Calculated properties

We ran rVV10 on As4S3O (P1) and found that its V/N is 23 A^3/atom.
We ran GGA-PBEsol on tetragonal ordered Ba0.5Ca0.5HN (I41md, #109) and found that its V/N is 14 A^3/atom.
When rhombohedral ordered Cd0.25Hg0.25Zn0.5S (R3m, #160) is calculated with MACE-MPA-0 (machine-learned potential), the V/N is 23 A^3/atom.
When FeTaTe3 (P21/m) is calculated with r2SCAN+D3(BJ), the V/N is 26 A^3/atom. In experiments on FeTaTe3 (P21), the volume is 25.28 Å³/atom (diffraction).
We ran GGA-PBEsol on monoclinic YHOSe (P21/m, #11) and found that its V/N is 16 A^3/atom.
When VPd2Au (P4/mmm) (+1.5% uniaxial strain along [100]) is calculated with HISS+SOC, the V/N is 15 A^3/atom.
When B2 MgLa (Pm-3m, #221) is calculated with GGA-PBEsol, the V/N is 30 A^3/atom. When it is measured, the volume is 31.17 Å³/atom (diffraction).
We ran BEEF-vdW on orthorhombic TaMoPt2Al4 (Pmmm, #47) and found that its V/N is 16 A^3/atom.
When monoclinic ordered SrZn0.5Cd0.5OSe (Cm, #8) is calculated with BEEF-vdW, the V/N is 24 A^3/atom.
When rhombohedral RuCo2Ni2 (R-3m, #166) (biaxially strained by +1.6% in the (0001) plane) is calculated with GGA-PBEsol, the V/N is 11 A^3/atom.
When orthorhombic ScGaAlN3 (Imm2, #44) (+0.75% [010] uniaxial strain) is calculated with SCAN+rVV10, the V/N is 10 A^3/atom.
We ran LAK on tetragonal CoSn2 (I4/mcm, #140) and found that its V/N is 19 A^3/atom. In experiments on it, the volume is 18.42 Å³/atom (diffraction).
When hexagonal ordered Mg0.5Zn1.5Pd (P6/mmm, #191) is calculated with HSE, the V/N is 16 A^3/atom.
When rhombohedral Ti2GaN (R-3m, #166) is calculated with r²SCAN, the V/N is 13 A^3/atom.
When orthorhombic ordered Sn0.5Ge0.25Si0.25 (Pmm2, #25) (at 2 GPa) is calculated with mBEEF, the V/N is 27 A^3/atom.
When hexagonal Zr4ZnInN2 (P-6m2, #187) is calculated with r2SCAN+rVV10+SOC, the V/N is 17 A^3/atom.
When 2H-MoTe2 (-1% [0001] uniaxial strain) is calculated with r2SCAN+rVV10, the V/N is 25 A^3/atom. Experiment gives unstrained MoTe2 (P63/mmc) a volume of 24.96 Å³/atom (diffraction).
We ran r²SCAN on monoclinic Sr5CdO6 (C2/m, #12) and found that its V/N is 16 A^3/atom.
We ran r2SCAN+SOC on Y2LuRu2In (I4/mmm) and found that its V/N is 21 A^3/atom.
When orthorhombic TaNb4Mo (Cmmm, #65) is calculated with r²SCAN, the V/N is 18 A^3/atom.
When orthorhombic Sc2S3 (Pbcn, #60) is calculated with r²SCAN, the V/N is 21 A^3/atom.
When Cu3Sc3SiSe8 (P-4) is calculated with r2SCAN+SOC, the V/N is 25 A^3/atom.
We ran revTPSS on beta-MoB (biaxially strained by +1.2% in the (100) plane) and found that its V/N is 10 A^3/atom. Measurements on unstrained MoB (I41/amd) find a volume of 10.23 Å³/atom (diffraction).
We ran GFN1-xTB (tight binding) on Al3PAs2 (P3m1) (+1% uniaxial strain along [1-100]) and found that its V/N is 22 A^3/atom.
We ran LDA on LaSb2O4I (P4/mmm) and found that its V/N is 17 A^3/atom.
We ran GGA-PBEsol on cubic Ni4Mg3In5 (P-43m, #215) and found that its V/N is 19 A^3/atom.
We ran r²SCAN on orthorhombic ReRh2 (Cmcm, #63) and found that its V/N is 14 A^3/atom.
When trigonal Pb3Sn3S2Se4 (P-3m1, #164) is calculated with GGA-PBEsol, the V/N is 26 A^3/atom.
We ran HSE on tetragonal ScRh2NiB (P4/mmm, #123) (biaxially strained by +1.5% in the (110) plane) and found that its V/N is 13 A^3/atom.
When Ga2Al5As2Sb5 (R3m) is calculated with HSE, the V/N is 27 A^3/atom.
When cubic MgZrRu4 (F-43m, #216) (biaxially strained by +3% in the (001) plane) is calculated with GGA-PBEsol, the V/N is 16 A^3/atom.
When hexagonal YMgB4 (P6/mmm, #191) (1/1 SL) is calculated with HSE, the V/N is 11 A^3/atom.